DFT results

Formula, Space group, System, Functional, Remark, Result, experimental value
Al6N5As, Cm, -, DFT (r2SCAN), -, atomic volume 11.9 Å³ per atom, -
ruthenium iridium oxide Ru3IrO8, P2/m, -, GFN1-xTB (tight binding), -, bulk modulus K 171 GPa, -
Ga2PAs, R3m, ordered R3m structure with 12% unlike-atom pairs, PBEsol+D3(BJ), doubtful: it includes the strain energy of another functional's geometry, enthalpy of formation -0.25 eV/atom, -
HfO2, P42/nmc, +2.25% biaxial strain in the (001) plane, HSE06@PBE, -, theoretical energy band gap 6.16 eV, HfO2 (phase not stated): band gap 6.0 eV (gate oxide)
Th-Zn compound ThZn2, P6/mmm, -, DFT (r2SCAN), -, density ρ 9.374 g/cm^3; average nearest-neighbor distance 2.800 Å; lattice parameter a 4.521 Å; lattice parameter c 3.631 Å; average of the 3 shortest interatomic distances from the Zn site 2.610 Å, "a = 4.2, c = 4.17 Å (diffraction)"
MoSeTe, P-3m1, -, DFT (LDA), -, theoretical energy band gap 0.29 eV, -
barium tin titanium oxide Ba2SnTiO6, Fm-3m, -, DFT (LDA), doubtful: it includes the strain energy of another functional's geometry, energy relative to the P4/mmm phase -14.29 meV atom⁻¹, -
potassium mercury arsenide K2HgAs, P6_3/mmc, "(10-10) biaxial strain, ε = +1%", DFT (PBEsol), -, lattice parameter c 10.62 Å; density ρ 4.761 g/cm^3; average nearest-neighbor distance 3.194 Å; shortest bond length from K to its first coordination sphere 3.436 Å; longest K–neighbour distance in the first coordination sphere 3.565 Å; out-of-plane strain ε⊥ for the (10-10) orientation -0.956 %, -
CdGe2I6, P-3m1, -, rev-vdW-DF2, -, enthalpy of formation -0.72 eV/atom, -
lead nickel tungsten oxide Pb2NiWO6, Fm-3m, uniaxial [001] strain of +2%, MACE-MPA-0 (machine-learned potential), -, strain energy per atom 2.401 meV atom⁻¹; tension-positive uniaxial stress 2.884 GPa, -
CdCoO2, P-4m2, -, DFT (PBEsol), not the ground state, magnetic moment per atom 0.76 μB per atom, -
SrTiO3, Imma, -2.4% biaxial strain in the (001) plane, DFT (PBE), -, lowest optical phonon frequency at Γ (imaginary shown as negative) -117.9 cm⁻¹; direction-averaged optical dielectric constant 6.322; long-wavelength index of refraction (isotropic average) 2.514, "unstrained SrTiO3 (Pm-3m): electronic permittivity 6.2 (square of refractive index), refractive index 2.3853 (at 640 nm)"